BaSrTi$_{2}$O$_{6}$ (space group #123) by HSEsol → calculated smallest direct gap 3.299 eV [lab value: BaSrTi2O6 (alloy, Pm-3m): smallest direct gap 3.96 eV (film, optical transmittance)]
orthorhombic SiS2 (space group Ibam) by PBE+D3(BJ) → lattice constant a 5.391 Å, lattice constant b 9.544 Å, lattice constant c 5.520 Å, density 2.156 g/cm³, mean distance to the nearest neighbour 2.140 Å [lab value: a = 5.564 Å (structure determination, on the paper's own axes), density 2.04 g/cm³ (orthorhombic)]
SnS$_{2}$, 2D sheet, biaxially strained in plane by +0.75% by PBEsol (remark: without LO-TO splitting) → top optical phonon 352 cm⁻¹
VPtS$_{4}$ (space group #10) by PBE → calculated band gap 0.00 eV
Co$_{4}$NiSi$_{10}$ (space group #71) by LAK (remark: doubtful: it includes the strain energy of another functional's geometry) → energy of formation -0.20 eV per atom
InGaS$_{2}$, 2D sheet by PET-OMat-S (machine-learned potential) → mean in-plane Young's modulus of the sheet 58.13 N/m
MnVAs$_{2}$ (space group #164) by PBEsol → density of states within about 0.2 eV of the Fermi level 0.792 states/eV per atom, mean Fermi velocity 2.695 10⁵ m/s, spin polarisation near the Fermi level -16.42 %, largest spin moment on one atom 2.401 μB
Zr$_{4}$C$_{3}$N (space group #221) by MACE-MPA-0 (machine-learned potential) → shear modulus (Hill average) 189.8 GPa, Young's modulus (Hill average) 461.0 GPa, elastic constant C11 536.5 GPa, elastic constant C12 135.6 GPa, elastic constant C44 183.0 GPa, Poisson's ratio (Hill average) 0.215
TiMoS4 (space group P-6m2) by optB88-vdW → density of states at the Fermi level 0.227 states/eV per atom
HfZr$_{3}$O$_{8}$ (space group #115) by GW (G0W0@PBE) → calculated smallest direct gap 5.713 eV
Li2Ag (space group P6/mmm), on the lattice of Li2Pt by PBEsol → mean distance to the nearest neighbour 2.477 Å, mean distance from the Ag site to its 14 nearest neighbours 2.721 Å
fcc Ti by PBE → bulk modulus 108 GPa [lab value: Ti (α (hcp), P63/mmc): bulk modulus 107.3 GPa (298 K, derived from measured elastic constants)]